compound, space group, system, functional, remark, result, measured
anatase titanium dioxide, -, "K replacing Ti, 1 in 10", ωB97X, doubtful, calculated widest gap near the Fermi level 3.439 eV; net spin moment of the cell 2.75 μB; largest spin moment on one atom 0.735 μB, "undoped TiO2 (anatase, I41/amd): band gap = 3.2 eV"
La1 O6 Sb1 Sr2, #14, "neutral point defect La_{Sr}, 40-atom cell", HSE06, -, calculated widest gap near the Fermi level 4.164 eV; calculated gap between filled and empty levels 0.000 eV, -
H1 Na3 Te1, #194, "point defect Se_{Te}, 1 in 6", M05-2X, -, calculated widest gap near the Fermi level 5.918 eV; calculated gap between filled and empty levels 5.918 eV, -
MgPb2SnSe4, P-1, -, PBEsol, -, calculated widest gap near the Fermi level 0.224 eV; calculated gap between filled and empty levels 0.224 eV, -
magnesium cadmium zinc oxide (Mg2CdZn5O8), #160, -, DSH, -, calculated widest gap near the Fermi level 2.787 eV; calculated gap between filled and empty levels 2.787 eV, -
N1 O1 P1, #145, -, HISS, -, calculated widest gap near the Fermi level 8.055 eV; calculated gap between filled and empty levels 8.055 eV, -
Ca2 O6 Sr1 Te1, #148, "point defect F_{O}, 1 in 18", r2SCAN+D3(BJ)-ATM, -, calculated widest gap near the Fermi level 1.921 eV; calculated gap between filled and empty levels 0.928 eV, -
Ca6SnO8, Fm-3m, -, RS-DDH, -, calculated widest gap near the Fermi level 5.753 eV; calculated gap between filled and empty levels 5.753 eV, -
calcium tin sulfide (CaSn2S5), #59, "neutral point defect V_{Ca}, 32-atom cell", r2SCAN+rVV10, -, calculated widest gap near the Fermi level 0.643 eV; calculated gap between filled and empty levels 0.643 eV, -
K2NiF4-type Ba2ZrO4, -, "point defect Sn_{Zr}, 1 in 5", r²SCAN, -, calculated widest gap near the Fermi level 3.917 eV; calculated gap between filled and empty levels 3.917 eV, -
RaHfO3, Pm-3m, -, HSE06, -, calculated widest gap near the Fermi level 5.161 eV; calculated gap between filled and empty levels 5.161 eV, -
lead titanium oxide (Pb3TiO5), #4, "point defect Li_{Pb} (site 2 of 3), 1 in 12", PBEsol, -, calculated widest gap near the Fermi level 2.567 eV; calculated gap between filled and empty levels 0.000 eV, -
francium copper chloride (FrCuCl3), #15, "point defect O_{Cl} (5-fold site), 1 in 18", r²SCAN, -, calculated widest gap near the Fermi level 3.205 eV; calculated gap between filled and empty levels 0.752 eV, -
CdZn3Se2Te2, R3m, -, HSE06, -, calculated widest gap near the Fermi level 1.463 eV; calculated gap between filled and empty levels 1.463 eV, -
indium gallium aluminum phosphide (InGa2AlP4), #38, "point defect Si_{P} (site 6 of 6), 1 in 16", r²SCAN, -, calculated widest gap near the Fermi level 1.540 eV; calculated gap between filled and empty levels 0.000 eV, -
Cd1 S3 Se1 Zn3, #25, -, DD-r2SCANH, -, calculated widest gap near the Fermi level 3.064 eV; calculated gap between filled and empty levels 3.064 eV, -